Simulation summary

wolframite-type gallium tantalate
functional: GW (G₀W₀@r2SCAN)
calculated band gap: 5.6 eV
experiment: band gap = 4.61 eV (powder, diffuse reflectance)

La3Au2Sn4 (C2/m)
functional: r²SCAN
5s orbital population per Sn atom (occupied states): 1.4
centroid of the occupied Sn 5s PDOS (E_F = 0): -7.71 eV
5p orbital population per Sn atom (occupied states): 2.9
centroid of the occupied Sn 5p PDOS (E_F = 0): -2.63 eV

Ni₅GaAl₂ (I4/mmm)
functional: r²SCAN
reflectivity (450 nm): 45 %
reflectivity (550 nm): 54 %
reflectivity (633 nm): 56 %
reflectivity (650 nm): 56 %

BiMo₆Se₈ (R3̄)
functional: r²SCAN
reflectivity (450 nm): 45 %
reflectivity (550 nm): 44 %
reflectivity (633 nm): 39 %
reflectivity (650 nm): 39 %